Computed values

| formula | symmetry | case | theory | remark | V/N [Å3/atom] | observed |
|---|---|---|---|---|---|---|
| BaLiSeH | P4/nmm | - | MACE-MPA-0 (machine-learned potential) | - | 23.8 | - |
| AlIn3S4 | Pm-3m | - | HSE06 | - | 21.1 | - |
| Ti₅NbC₆ | P-3m1 | -1.5% uniaxial deformation along [0001] | r²SCAN+SOC | - | 10.2 | - |
| CoC₂N₂S₂ | C2/m | pressure: 1.5 GPa | LDA | doubtful | 13.1 | CoC2N2S2 (C2/m) at ambient pressure: volume 16.55 Å³/atom (2 K, diffraction) |